DFT results

PBE+D3 predicts that spinel FeCr2S4 [Fd-3m] (remark: D3 may have made this false) has a volume of 17.3 Å^3/atom. In experiments on it, the volume is 17.85 Å³/atom (diffraction). PBE0 gives tetragonal ScAg2 [I4/mmm] a volume of 18.8 Å^3/atom.